orthorhombic ordered Mg0.2Cd0.2Zn0.6Se (Imm2)
functional: PET-MAD-S 1.6 (machine-learned potential)
volume: 24.6 Å³/atom

tetragonal Al4CoGe2Sc2 (I4/mmm), biaxially strained by -2.4% in the (100) plane
functional: r2SCAN
volume: 16.2 Å³/atom

tetragonal Al2FeIr2MnSc2 (P-4m2)
functional: PBEsol
volume: 14.4 Å³/atom

hexagonal GaNiZn2 (P63/mmc)
functional: PBEsol
volume: 13.6 Å³/atom

Sr2HfZrP4 (Imma)
functional: MACE-MPA-0 (machine-learned potential)
volume: 23.0 Å³/atom

orthorhombic BiNbO4 (Cmc21)
functional: PBEsol
volume: 13.7 Å³/atom
experiment: BiNbO4 (P-1): volume = 13.55 Å³/atom (diffraction)

rhombohedral As2O3 (R3m), ε_[1-100] = -1%, uniaxial
functional: rev-vdW-DF2
remark: doubtful: it relaxed to a cell whose proportions differ from the given one's by over 8%
volume: 17.9 Å³/atom
experiment: unstrained As2O3 (P21/c): volume = 15.41 Å³/atom (diffraction)

trigonal Al3Pt2 (P-3m1)
functional: LDA
volume: 15.6 Å³/atom

tetragonal ordered W0.5Mo0.5O3 (P4/mmm)
functional: r2SCAN
volume: 13.7 Å³/atom

orthorhombic AlLuPd (Pnma), ε_[001] = -3%, uniaxial
functional: r2SCAN
volume: 18.7 Å³/atom

monoclinic GeNiRhSi3 (Cm)
functional: PBEsol
volume: 14.5 Å³/atom

ThSi2-type YSi2 (I41/amd)
functional: LDA
volume: 18.2 Å³/atom
experiment: YSi2 (P6/mmm): volume = 17.71 Å³/atom (diffraction)

Co2Pt5Ni5 (C2/m)
functional: PBEsol
volume: 12.5 Å³/atom

rhombohedral CoRu3Sc2 (R-3m), ε_[0001] = +2%, uniaxial
functional: r2SCAN
volume: 15.7 Å³/atom

orthorhombic B2Ni3Pd (Fmm2), ε_[100] = -2%, uniaxial
functional: BEEF-vdW
volume: 9.7 Å³/atom

cubic CuNi2Sn (Fm-3m)
functional: HSE06
volume: 13.0 Å³/atom
experiment: volume = 13.05 Å³/atom (diffraction)

trigonal Cs6OSe2 (P-3m1), at 0.5 GPa
functional: PET-OMAD-S (machine-learned potential)
volume: 35.4 Å³/atom

SrGeV2O8 (P-3)
functional: PET-MAD-S 1.6+D3(BJ) (machine-learned potential)
volume: 13.3 Å³/atom

tetragonal Br4Np (I41/amd), biaxially strained by +2.25% in the (100) plane
functional: r2SCAN
volume: 33.1 Å³/atom

rhombohedral ordered Cd0.2Hg0.4Zn0.4S (R3m)
functional: Stillinger-Weber (force field)
volume: 22.8 Å³/atom

CdSn5Te6 (C2/m)
functional: r2SCAN
volume: 31.6 Å³/atom

monoclinic BaIn4Sb2 (C2/m)
functional: PBEsol
volume: 29.8 Å³/atom

delafossite AgAlO2 (R-3m), ε_[11-20] = +1.5%, uniaxial
functional: SevenNet-l3i5 (machine-learned potential)
volume: 11.5 Å³/atom
experiment: unstrained AgAlO2 (P63/mmc): volume = 11.09 Å³/atom (diffraction)

hexagonal Pd6ScSn2 (P-62m)
functional: r²SCAN+rVV10
volume: 16.5 Å³/atom

cubic Co4PtTi (F-43m), biaxially strained by -1.5% in the (111) plane
functional: r²SCAN+rVV10
remark: doubtful
volume: 12.0 Å³/atom

trigonal GeSeSn2Te2 (P3m1)
functional: r2SCAN
volume: 29.7 Å³/atom

La4In5S13 (Pbam)
functional: SevenNet-0 (machine-learned potential)
volume: 24.2 Å³/atom
experiment: volume = 23.38 Å³/atom (diffraction)

pyrite-type PdSe2
functional: PBEsol
volume: 19.4 Å³/atom
experiment: PdSe2 (Pbca): volume = 21.20 Å³/atom (diffraction)

orthorhombic O3W (Pbcn), ε_[001] = +1.2%, uniaxial
functional: r2SCAN
volume: 13.5 Å³/atom
experiment: unstrained O3W (P21/c): volume = 13.22 Å³/atom (diffraction)

rhombohedral Cr2NiSe6Ti (R3)
functional: r2SCAN
volume: 19.8 Å³/atom

tetragonal RuScZn5 (P4/mmm)
functional: PBEsol
volume: 16.3 Å³/atom

wurtzite-stannite Cu2CdGeS4 (Pmn21), -0.5% biaxial strain in the (010) plane
functional: PET-MAD-S 1.6 (machine-learned potential)
volume: 19.7 Å³/atom
experiment: unstrained Cu2CdGeS4 (Pmn21): volume = 19.85 Å³/atom (diffraction)